Simulation summary

MACE-MPA-0 (machine-learned potential) predicts that Y₆InGaN₈ (space group C2/m, No. 12) (uniaxial ε_[010] = +1.6%, ε⊥ = 0) has an energy relative to the unstrained cell of 2.835 meV/atom and a uniaxial stress, positive in tension of 4.004 GPa.
revTPSS predicts that TiCrN₂ (space group P4/mmm, No. 123) (remark: doubtful: it includes the strain energy of another functional's geometry) has a formation energy of -1.15 eV per atom.
PBE gives Ba₂Sn (space group Pnma, No. 62) (uniaxial ε_[001] = +4.5%, ε⊥ = 0) a mean distance to the nearest neighbour of 3.642 Å, a shortest distance from Ba to its first shell of neighbours of 3.607 Å and a longest distance from Ba to its first shell of neighbours of 3.750 Å.
MACE-MPA-0 (machine-learned potential) predicts that YGaAlN₃ (space group Cm, No. 8) (uniaxial strain ∥ [100]: +1.5%) has an energy relative to the unstrained cell of 1.501 meV/atom and a uniaxial stress, positive in tension of 2.466 GPa.
PBEsol predicts that InScN2 (space group R3m) has a density of 5.283 g/cm³ and a mean distance to the nearest neighbour of 2.101 Å.
MACE-MPA-0 (machine-learned potential) gives NbMo2CrN4 (space group P-6m2) a shear modulus (Hill average) of 175.1 GPa, a Young's modulus (Hill average) of 456.6 GPa, an elastic constant C11 of 626.3 GPa, an elastic constant C12 of 259.4 GPa, an elastic constant C13 of 239.9 GPa and an elastic constant C33 of 774.8 GPa.
LDA gives ZnCd₃Te₄ (space group P-43m, No. 215) a volume of 31.5 Å³ per atom.
LDA predicts that 15R-zinc monosulfide ((0001) biaxial strain, ε∥ = -3%, ε⊥ = 0) has a mean electron effective mass of 0.16 electron masses. In the lab, unstrained ZnS (F-43m) shows an electron mass of 0.2 m_e (infrared cyclotron resonance in pulsed fields).